Calculations on BaLi2O2 (space group I4_1/amd, tetragonal) with PBEsol yield a mean atomic volume of 15.6 Å^3/atom.
With PBEsol, we obtain for Sc2Ge2O7 (space group C2/c, monoclinic) a mean atomic volume of 12.4 Å^3/atom.
With PET-MAD-S 1.6 (machine-learned potential), we obtain for Pd2Cd (space group P6_3/mmc, hexagonal) a mean atomic volume of 16.5 Å^3/atom.
With vdW-DF, we obtain for BaCa2Ag2Ga2 (space group R-3m, rhombohedral) (remark: doubtful: it relaxed to a cell whose proportions differ from the given one's by over 8%) a mean atomic volume of 30.0 Å^3/atom.
Calculations on rock-salt CdS (space group Fm-3m) (at 7.5 GPa) with SevenNet-0 (machine-learned potential) yield a mean atomic volume of 19.2 Å^3/atom. Experimentally, CdS (F-43m) at ambient pressure has a volume of 24.81 Å³/atom (diffraction).
With r²SCAN+D3(BJ), we obtain for ZrSnPtSe6 (space group P3m1, trigonal) (+1% (0001) biaxial strain) a mean atomic volume of 24.6 Å^3/atom.
With SCAN+rVV10, we obtain for Hf3ZrO8 (space group P-42m, tetragonal) a mean atomic volume of 10.9 Å^3/atom.
Calculations on Sc2FeTl4Sn2 (space group I4/mmm, tetragonal) with LDA (remark: doubtful) yield a mean atomic volume of 22.2 Å^3/atom.
With PBEsol, we obtain for Ta2TiSi2C5 (space group P3m1, trigonal) (ordered P3m1 structure with 20% unlike-atom pairs) a mean atomic volume of 12.2 Å^3/atom.
Calculations on TaCo2 (space group Fd-3m, cubic) (-4.5% strain applied along the [111] axis) with EAM (force field) yield a mean atomic volume of 12.8 Å^3/atom. In experiments on unstrained TaCo2 (Fd-3m), the volume is 12.59 Å³/atom (diffraction).
Calculations on CB4Cl6O (space group R3m) with HSE06+D3 yield a mean atomic volume of 23.0 Å^3/atom. When CB4Cl6O (R3m) is measured, the volume is 22.69 Å³/atom (292 K, diffraction).
Calculations on C10H22MnN4O16P4 (space group P-1, triclinic) with vdW-DF-C09 yield a mean atomic volume of 8.8 Å^3/atom. In experiments on it, the volume is 9.59 Å³/atom (291 K, diffraction).
With PBEsol, we obtain for NbVO5 (space group Cc, monoclinic) (+3% strain applied along the [010] axis) a mean atomic volume of 11.3 Å^3/atom.
Calculations on TiAuAg (space group I4mm) with TM yield a mean atomic volume of 16.6 Å^3/atom.
With PBEsol, we obtain for TaCo6Ti5 (space group Cmmm) (at 5 GPa) a mean atomic volume of 12.5 Å^3/atom.
Calculations on C5H5BrClN (space group Pca2_1, orthorhombic) with r²SCAN+D3(BJ) yield a mean atomic volume of 12.3 Å^3/atom. Experimentally, C5H5BrClN (Pca21) has a volume of 12.89 Å³/atom (297 K, diffraction).
With MACE-MPA-0+D3(BJ) (machine-learned potential), we obtain for ZrSnO4 (space group P-421m) a mean atomic volume of 12.8 Å^3/atom.
Calculations on CsZnP (space group P-6m2) (-0.8% uniaxial strain along [1-100]) with r²SCAN+D3(BJ) yield a mean atomic volume of 27.5 Å^3/atom.
With PET-OMAD-S (machine-learned potential), we obtain for CuAu-type AgInS2 a mean atomic volume of 23.9 Å^3/atom. As measured, AgInS2 (R-3m) has a volume of 19.76 Å³/atom (diffraction).
With PBEsol, we obtain for SbAlB2P4 (space group P3m1, trigonal) a mean atomic volume of 16.4 Å^3/atom.
With HSE06, we obtain for UAsS (space group P4/nmm, tetragonal) a mean atomic volume of 21.4 Å^3/atom. When it is measured, the volume is 20.41 Å³/atom (diffraction).
Calculations on WMo2Se6 (space group P-6m2) (-3% biaxial strain in the (0001) plane) with PET-OMAD-S+D3(BJ) (machine-learned potential) yield a mean atomic volume of 18.4 Å^3/atom.
Calculations on mu-Nb6Co7 with HSE06 yield a mean atomic volume of 14.4 Å^3/atom.
Calculations on Pb2Cd4SSe5 (space group P3m1, trigonal) with r²SCAN+rVV10 yield a mean atomic volume of 30.8 Å^3/atom.
With PBEsol, we obtain for CdZnSSe (space group P63mc) a mean atomic volume of 23.6 Å^3/atom.
With PBEsol, we obtain for ScNiBi2 (space group P4/nmm, tetragonal) a mean atomic volume of 21.6 Å^3/atom.
With PBEsol, we obtain for CuIn6Sb2 (space group P-62m) a mean atomic volume of 24.4 Å^3/atom.
Calculations on body-centered tetragonal NbO2 (space group I4_1/a, tetragonal) (+1% (001) biaxial strain) with rev-vdW-DF2 yield a mean atomic volume of 12.0 Å^3/atom. In experiments on unstrained NbO2 (I41/a), the volume is 11.69 Å³/atom (diffraction).
Calculations on Ce2MoO6 (space group I-42m) with PET-OMat-S (machine-learned potential) yield a mean atomic volume of 16.1 Å^3/atom.
With LDA, we obtain for α-Ti (space group P63/mmc) a mean atomic volume of 16.1 Å^3/atom. In experiments on Ti (P63/mmc), the volume is 17.66 Å³/atom (diffraction).
With MACE-MPA-0 (machine-learned potential), we obtain for InAl2BP4 (space group Cm) a mean atomic volume of 19.8 Å^3/atom.
With PET-MAD-S 1.6 (machine-learned potential), we obtain for Ni5Si (space group P-62m, hexagonal) (+0.75% strain applied along the [11-20] axis) a mean atomic volume of 10.4 Å^3/atom.